Simulation summary

Within r²SCAN, CsLi3Cd2Se4 (P-3m1) is found to have a volume of 25.1 Å³/atom.

Within PBE, monoclinic CrMnNa3S5 (C2/m) is found to have a volume of 18.6 Å³/atom.

tetragonal BiY2O2 (I4/mmm) was studied in PBE, where its volume equals 20.5 Å³/atom.

tetragonal Zr2TlN2 (I4/mmm) was studied in r²SCAN+rVV10, where its volume equals 16.5 Å³/atom.

Within HSE06, monoclinic lithium nickel oxide (LiNiO2) (P2_1/c) is found to have a volume of 8.3 Å³/atom.

Within r²SCAN+rVV10, tetragonal Zn2AgTlTe4 (I-42m) is found to have a volume of 31.2 Å³/atom.

Within r²SCAN+rVV10, BaI2 (Fm-3m) is found to have a volume of 46.7 Å³/atom. Measurements on BaI2 (Pnma) find a volume of 42.18 Å³/atom (diffraction).

RaVHO2 (Cmcm) was studied in r²SCAN+U+rVV10, where its volume equals 14.3 Å³/atom.

Within r²SCAN, orthorhombic CdCa2As2 (Cmc2_1) is found to have a volume of 25.5 Å³/atom. Experimentally, it has a volume of 25.44 Å³/atom (296 K, diffraction).

Within r²SCAN, K4Cr3O6Cl7 (C2/m) is found to have a volume of 25.6 Å³/atom.

Within r²SCAN+rVV10, ZrCCl8 (P-1) (no spin) is found to have a volume of 26.4 Å³/atom.

Within r²SCAN, monoclinic calcium metaborate (CaB2O4) (C2/c) is found to have a volume of 10.9 Å³/atom. Measurements on CaB2O4 (Pccn) find a volume of 10.35 Å³/atom (diffraction).

Cs3SeS2 (P2/m) was studied in r²SCAN+rVV10, where its volume equals 34.9 Å³/atom.

Within r²SCAN+rVV10, Na4Zn2SnGe (Pmmn) is found to have a volume of 24.2 Å³/atom.

Within r²SCAN, monoclinic Th3PbO7 (P2_1/m) is found to have a volume of 15.9 Å³/atom.

Within r²SCAN, MnPd3Ge2 (Pnma) is found to have a volume of 15.1 Å³/atom.

La4BiO4I (Cmmm) was studied in PBE, where its volume equals 23.4 Å³/atom.

Within r²SCAN, KYbMg2O4 (P4/mmm) is found to have a volume of 13.4 Å³/atom.

Within PBE, tetragonal ordered Ba0.5Ca0.5F2 (I4_1/amd) is found to have a volume of 17.0 Å³/atom.

monoclinic CuFeO5P (C2/c) was studied in r²SCAN+rVV10, where its volume equals 10.9 Å³/atom. Experiment gives CuFeO5P (Pnma) a volume of 10.77 Å³/atom (diffraction).

orthorhombic Ta2CeO6 (Pmma) was studied in PBE, where its volume equals 14.0 Å³/atom.

tetragonal FeMn2H5 (I4mm) was studied in r²SCAN, where its volume equals 7.5 Å³/atom.

orthorhombic Pb2OICl (Cmme) was studied in r²SCAN+rVV10, where its volume equals 26.9 Å³/atom.

EuCdSi (P-6m2) was studied in r²SCAN, where its volume equals 25.2 Å³/atom.